| compound | symmetry | case | functional | calculated smallest direct gap [eV] | measured |
|---|---|---|---|---|---|
| Ag1 Na1 O6 Ta2 | No. 146 | 2 GPa | HSE06@PBE | 3.995 | - |
| Mg1 O3 Zn2 | No. 44 | - | LDA | 1.520 | Mg1 O3 Zn2 (alloy, P63mc): band gap = 3.99 eV (film, optical transmission) |
| ilmenite-type ZnTiO3 | R-3 | - | HSE06 | 4.772 | band gap = 3.1 eV |
| S1 Sn1 | - | two-dimensional structure, at the lattice parameters of SnSe | HSE06@PBE | 1.876 | - |